According to PET-OMat-S (machine-learned potential), ScFeTe3 (Pm-3m, No. 221) has a c11 of 38.94 GPa, a c12 of 39.92 GPa and a c44 of -10.56 GPa.
At the PBEsol level, InGa3Al2N6 (Pm) (+1% uniaxial strain along [010]) shows a volume of 11.8 Å^3/atom.
According to PBEsol, MgBeZn2S4 (R3m, No. 160) (+2.4% uniaxial strain along [1-100]) has an orientationally averaged effective hole mass (harmonic average) of 0.513 m_0.
According to GLLB-SC, WS2 (P63/mmc, No. 194) (+1.6% biaxial strain in the (0001) plane, other dimensions held) has a calculated minimum direct energy gap of 1.935 eV. In the lab, unstrained WS2 (P63/mmc) shows a smallest direct gap of 1.97 eV (spectroscopic ellipsometry).
At the GW (G0W0@PBE) level, zinc-blende CuI shows a calculated E_g of 1.90 eV. In the lab, it shows a band gap of 2.95 eV (298 K).
At the PBE0@PBE level, InBN2 (P-62m, No. 189) shows a calculated minimum direct energy gap of 3.039 eV.
At the MACE-MPA-0 (machine-learned potential) level, ScGaO3 (R3c) (on the lattice of ScAlO3) shows a bulk modulus B of 247 GPa.
According to PBEsol, KLaZr2O6 (Pmm2, No. 25) (on the lattice of KLaTi2O6) has a calculated minimum direct energy gap of 3.367 eV.
According to PBEsol, Ti10CuSn6 (P-31m, No. 162) (+4.5% shear strain between [1-100] and [11-20]) has a DOS within ~0.4 eV of E_F of 0.959 states/eV per atom, an E_strained − E_unstrained of 4.531 meV atom⁻¹ and a shear stress of 2.034 GPa.
According to LDA, HfMoSe3Te (P3m1) (+3% biaxial strain in the (0001) plane, other dimensions held) has a DOS within ~0.2 eV of E_F of 0.334 states/eV per atom.
According to HSE06, YNbO4 (P-4m2) (at 12 GPa) has a calculated E_g of 3.07 eV. Experimentally, YNbO4 (monoclinic fergusonite, C2/c) at ambient pressure has a band gap of 4.55 eV (powder, UV-vis diffuse reflectance).
According to PET-MAD-S 1.6 (machine-learned potential), Zr2CN (P4/mmm, No. 123) (-1.5% biaxial strain in the (100) plane) (remark: without LO-TO splitting) has a highest-frequency Γ mode without LO–TO splitting of 514 cm-1.
According to PBE, Ni2VSb (Fm-3m) (on the lattice of Ni2MnSb) has a DOS within ~0.2 eV of E_F of 1.065 states/eV per atom, an avg. Fermi velocity v_F of 2.028 10⁵ m/s, a spin polarization P close to the Fermi level of 57.68 %, a c11 of 137.5 GPa, a c12 of 165.7 GPa and a c44 of 61.74 GPa.
According to r2SCAN, Bi2O2Se (I4/mmm) has a calculated E_g of 0.90 eV.
At the PBE level, TiWCP (P-6m2, No. 187) (+0.5% uniaxial strain along [0001]) shows an avg. transverse strain ε_T of -0.178 %.
According to PBE, PbSnSSe (R3m) (remark: doubtful: it includes the strain energy of another functional's geometry) has a formation energy of -0.47 eV atom⁻¹.
At the PBEsol level, Nb2MoSi6 (C222, No. 21) (-2.25% biaxial strain in the (001) plane) shows a volume of 13.5 Å^3/atom.
At the RPBE level, Cu3Mn (Pmmm, No. 47) (remark: not the ground state; doubtful: it includes the strain energy of another functional's geometry) shows a formation energy of 0.10 eV atom⁻¹.
At the LDA level, WMoSe4 (P-6m2) (+0.75% biaxial strain in the (0001) plane) shows an E_strained − E_unstrained of 1.438 meV atom⁻¹ and a half-trace of the in-plane stress tensor (compression negative) of 1.761 GPa.
According to r2SCAN, Zr6CN3 (R3, No. 146) (+2.25% uniaxial strain along [0001]) has a volume of 14.9 Å^3/atom.
At the WC level, Ca (Im-3m, No. 229) shows a DOS within ~0.2 eV of E_F of 1.691 states/eV per atom and an avg. Fermi velocity v_F of 2.987 10⁵ m/s.
At the r2SCAN level, NbMo3N4 (P-6m2, No. 187) (-0.5% biaxial strain in the (0001) plane) (remark: doubtful: the average over energy may be far from the value at the Fermi level itself, and can even change the other way) shows a DOS within ~0.4 eV of E_F of 0.439 states/eV per atom.
At the HSE06 level, Fe2SbTe (P-6m2, No. 187) (+1.6% uniaxial strain along [0001], other dimensions held) shows a magnetization M of 1.12 μB/atom.
At the PBEsol level, a nanosheet of HfSe2 (-0.5% biaxial strain in its plane) shows an ionization potential (IP) of 6.33 eV.